Computed values

Compound; Symmetry; Case; Method; Remark; Result; expt.
tetragonal AlZr; #123; +0.8% uniaxial deformation along [001]; revTPSS; -; average volume per atom 19.0 Å³ per atom; -
tetragonal Ni₂CoFe₃; #123; -; SevenNet-0 (machine-learned potential); without LO-TO splitting; highest Γ-point phonon frequency 273 1/cm; -
trigonal GaInPAs; #156; at a pressure of 3 GPa; DFT-PBEsol; -; "lattice parameter a 3.995 Å; c-axis lattice parameter 6.663 Å; D_calc 5.237 g cm⁻³; average nearest-neighbor distance ⟨dNN⟩ 2.436 Å; shortest P nearest-neighbour distance 2.407 Å; longest center-to-vertex distance in the P coordination polyhedron 2.513 Å"; -
trigonal AlInN₂; #156; +0.5% uniaxial deformation along [0001]; DFT-PBEsol; -; "ΔE vs. the undeformed cell 0.283 meV atom⁻¹; uniaxial normal stress (compression negative) 1.433 GPa"; -
monoclinic Ni₃Pt; #12; -0.5% uniaxial deformation along [001]; DFT-PBE; -; magnetic moment 0.60 μB per atom; unstrained Ni0.75Pt0.25 (alloy): saturation moment per atom = 0.44 μB
rock-salt ZnTe; Fm-3m; -; CHGNet 0.3.0 (machine-learned potential); -; average volume per atom 24.2 Å³ per atom; ZnTe (F-43m): volume = 28.22 Å³/atom (diffraction)
tetragonal Ni₃PtGe₂Si₂; #99; biaxially strained by -3% in the (001) plane; DFT-r2SCAN; -; electronic DOS in a window of about ±0.2 eV centered on the Fermi energy 0.307 states/eV per atom; -
orthorhombic MoTi₃Si₈; #21; biaxially strained by -0.5% in the (001) plane; DFT-PBEsol; -; "lattice parameter a 4.698 Å; unit-cell edge length b 8.118 Å; c-axis lattice parameter 8.503 Å; D_calc 4.755 g cm⁻³; average nearest-neighbor distance ⟨dNN⟩ 2.508 Å; shortest Si nearest-neighbour distance 2.495 Å"; -
trigonal Al₂InP₃; #156; -; GFN1-xTB (tight binding); -; average volume per atom 23.1 Å³ per atom; -
tetragonal TiHf₃O₈; #121; -; DFT-PBEsol; -; "minimum optical phonon frequency ω_min at the Γ point (imaginary modes negative) 68.86 1/cm; average electronic part of the relative permittivity 5.468; isotropically averaged refractive index n(λ → ∞) 2.338; optical anisotropy Δn (ne − no) -0.133"; -
PbF4; I4/mmm; at 2 GPa; PBE+D3(BJ); doubtful; shortest F nearest-neighbour distance 1.982 Å; -
hexagonal WTiN₂; #187; at a pressure of 4 GPa; PET-OMAD-S (machine-learned potential); -; average volume per atom 9.5 Å³ per atom; -
rhombohedral copper stannate (CuSnO₃); #148; -; DFT-PBE; not the ground state; formation energy from the elements -1.02 eV per atom; -
hexagonal AlTi₄GeC₂; #187; -; PET-OMat-S (machine-learned potential); -; K0 143 GPa; -
rhombohedral Ta₆Ti; #148; biaxially strained by +1.5% in the (0001) plane; DFT-PBEsol; -; average volume per atom 17.7 Å³ per atom; -
tetragonal HgNa₂I₄; #82; biaxially strained by -2% in the (001) plane; DFT-r2SCAN; -; "lattice parameter a 6.663 Å; c-axis lattice parameter 13.73 Å; D_calc 4.110 g cm⁻³; average nearest-neighbor distance ⟨dNN⟩ 2.902 Å; shortest Na nearest-neighbour distance 3.058 Å; longest center-to-vertex distance in the Na coordination polyhedron 3.060 Å"; -
trigonal ZnCdMg₂O₄; #156; +4.5% [1-100]/[0001] shear strain; DFT-PBEsol; -; minimum optical phonon frequency ω_min at the Γ point (imaginary modes negative) 55.12 1/cm; -
monoclinic Ti₂ZrHfO₈; #3; -; PET-OMat-S (machine-learned potential); -; average volume per atom 13.0 Å³ per atom; -
trigonal PbTaCSn; #156; -; DFT-PBE; doubtful; mean Fermi velocity ⟨vF⟩ 4.385 10⁵ m/s; -
monoclinic AlGa₃N₄; #8; +1.5% uniaxial deformation along [001]; DFT-PBEsol; -; electron effective mass 0.20 m0; -
tetragonal SnZrBa₂O₆; #123; biaxially strained by +1.2% in the (001) plane; mBJ; -; hole conductivity effective mass (directional harmonic mean) 1.808 m0; -
WSeTe; -; 2D slab; DFT-HSE06; -; calculated direct gap Eg,dir 2.003 eV; -
pilsenite (Bi4Te3); R-3m; +3% biaxial strain in the (0001) plane; DFT (LDA); -; average volume per atom 33.9 Å³ per atom; unstrained Bi4Te3 (R-3m): volume = 34.22 Å³/atom (diffraction)
tetragonal VGaSr₂O₆; #123; -; PET-OMat-S (machine-learned potential); without LO-TO splitting; highest Γ-point phonon frequency 691 1/cm; -